the zinc titanium oxide Zn$_2$TiO$_4$ (P-3m1, trigonal) was studied in evGW0@r2SCAN, where its theoretical energy band gap equals 5.03 eV. In the lab, Zn2TiO4 (cubic inverse spinel, Fd-3m) shows an optical gap of 3.44 eV (direct Tauc plot, phase assigned within multiphase powder, diffuse reflectance Tauc plot).
Within HSE06, the beryllium zinc sulfide BeZn$_3$S$_4$ (P-43m, cubic) is found to have a theoretical energy band gap of 4.02 eV.
TiSe (P-6m2) was studied in HSE12, where its theoretical energy band gap equals 0.00 eV.
Within HSE06, Hg3TeS2 (C2) (on the lattice of Cd3TeS2) is found to have a theoretical energy band gap of 1.46 eV.
Within HSE06, the lithium lead antimonide Li$_4$PbSb$_2$ (R-3m, rhombohedral) is found to have a theoretical energy band gap of 0.97 eV.
Within HSEsol, La$_2$Au intermetallic (R-3m, rhombohedral) is found to have a theoretical energy band gap of 0.00 eV.
wurtzite ZnO (P63mc) was studied in HSE06, where its theoretical energy band gap equals 2.51 eV. When ZnO (P63mc) is measured, the band gap is 3.3 eV (adamantine, 300 K).
Within r2SCAN+D3(BJ), the niobium sulfide Nb$_2$S (P4/nmm, tetragonal) ([110] axis strained uniaxially by +3%) is found to have a theoretical energy band gap of 0.00 eV.
Within HSE06, PtGeSe$_2$Te$_2$ (P-1, triclinic) is found to have a theoretical energy band gap of 0.00 eV.
Within HISS, InAlBSb$_3$ (Cm, monoclinic) is found to have a theoretical energy band gap of 0.00 eV.
Within EV93, Hg$_4$Se$_3$Te (Cm, monoclinic) is found to have a theoretical energy band gap of 0.00 eV.
ZrCuIn$_2$ intermetallic (P4/mmm, tetragonal) was studied in TM, where its theoretical energy band gap equals 0.00 eV.
SrCaPt$_2$Ga intermetallic (Imm2, orthorhombic) (under biaxial strain of -1% in the (010) plane) was studied in HSEsol, where its theoretical energy band gap equals 0.00 eV.
VC2 (P6/mmm) (on the lattice of VB2) was studied in HSE12s, where its theoretical energy band gap equals 0.00 eV.
Within GFN1-xTB (tight binding), GeSi$_7$C$_2$ (R3m, rhombohedral) (under biaxial strain of -1% in the (0001) plane) is found to have a theoretical energy band gap of 0.00 eV.
NaRhF6 (R-3) was studied in mBEEF, where its theoretical energy band gap equals 0.00 eV.
HfCu$_2$Zn intermetallic (P4/mmm, tetragonal) (using the HfIr$_2$Zn cell parameters) was studied in r2SCAN+SOC, where its theoretical energy band gap equals 0.00 eV.
Within r2SCANh, the lithium thallium phosphide Li$_2$TlP (Fm-3m, cubic) is found to have a theoretical energy band gap of 0.38 eV.
Within mBJ, MgAl$_2$SeS$_2$Te (P1, triclinic) is found to have a theoretical energy band gap of 3.28 eV.
Within PBEsol, TiSiC$_2$ (P-4m2, tetragonal) ([001] axis strained uniaxially by -2%) is found to have a theoretical energy band gap of 0.31 eV.
Within HISS, CoNiCuSn$_2$ intermetallic (P3m1, trigonal) (under biaxial strain of +1% in the (11-20) plane) is found to have a theoretical energy band gap of 0.00 eV.
MnFeIn$_2$ intermetallic (P4/mmm, tetragonal) was studied in HSE06 (remark: doubtful: it relaxed to a cell whose proportions differ from the given one's by over 8%), where its theoretical energy band gap equals 0.00 eV.
Within M06-2X, Cs$_2$Sn$_2$Cl$_5$I (Amm2, orthorhombic) (+2% equibiaxial strain in (001), other strain components zero) is found to have a theoretical energy band gap of 4.41 eV.
Within r²SCAN, the lithium tantalum osmium silicide LiTaOsSi (F-43m, cubic) is found to have a theoretical energy band gap of 0.68 eV.
YCd$_2$SbO$_6$ (R3, rhombohedral) was studied in GW (G₀W₀@HSE06), where its theoretical energy band gap equals 4.11 eV.
Within LDA, Na$_2$ZnSiS$_2$Se$_2$ (Fmm2, orthorhombic) (under biaxial strain of +2.4% in the (010) plane) is found to have a theoretical energy band gap of 0.85 eV.
chalcostibite CuSbS$_2$ (under biaxial strain of -0.5% in the (001) plane) was studied in r²SCAN, where its theoretical energy band gap equals 1.02 eV. As measured, unstrained CuSbS2 (Pnma) has a band gap of 1.4 eV (powder, diffuse reflectance).
Within OFR2, PdCo$_8$ intermetallic (I4/mmm, tetragonal) (under biaxial strain of +3% in the (001) plane) is found to have a theoretical energy band gap of 0.00 eV.
Within LDA, Zn$_2$SnSiAs$_4$ (I-42m, tetragonal) (remark: doubtful: the gap is so narrow that the bands may be crossed or inverted) is found to have a theoretical energy band gap of 0.08 eV.
Within r²SCAN, Ta$_2$HfW$_3$ intermetallic (Cmmm, orthorhombic) (using the Ta$_2$NbW$_3$ cell parameters) is found to have a theoretical energy band gap of 0.00 eV.
Within revTPSS, SrAuBi (P-6m2) is found to have a theoretical energy band gap of 0.00 eV.
the magnesium vanadium oxide MgV$_2$O$_6$ (C2/m, monoclinic) was studied in PBEsol, where its theoretical energy band gap equals 2.48 eV.